| Formula | Symmetry | System | Functional | Remark | Result | experiment |
|---|---|---|---|---|---|---|
| rhombohedral NaTh2Ga2Ge2N2 (0001) surface | R-3m, #166 | - | r²SCAN+rVV10 | - | workfunction 2.17 eV | - |
| monoclinic Ca4NiAu7 | Pm, #6 | - | r²SCAN | - | V/N 21.7 Å3/atom | - |
| Hf2Ta4Rh5Ir2Sb7 | P1 | (11-1) surface | r²SCAN | may be polar | surface energy γ 1.83 J/m² | - |
| CsYS2 | R-3m | - | r²SCAN+rVV10 | - | net magnetic moment μ 0.00 Bohr magnetons per atom | - |
| chalcopyrite magnesium silicon phosphide | - | start: r²SCAN | G0W0 from r²SCAN | - | lowest direct r2SCAN+G0W0 bandgap 2.34 eV; direct QP gap minus fundamental QP gap (G_0W_0 from r2SCAN) 0.00 eV | band gap = 2.34 eV (chalcopyrite, UV-vis-NIR transmittance) |
| ThSiC2 | I-42d | - | r²SCAN | - | calculated electronic band gap 0.55 eV | - |
| Ag4HgGe2S7 | Cc | neutral Ag vacancy, Ag-rich | r²SCAN | - | formation enthalpy 0.90 eV | - |
| monoclinic La5Y5Th5H4O20F6 | Cm, #8 | - | HSE | - | net magnetic moment μ 0.00 Bohr magnetons per atom | - |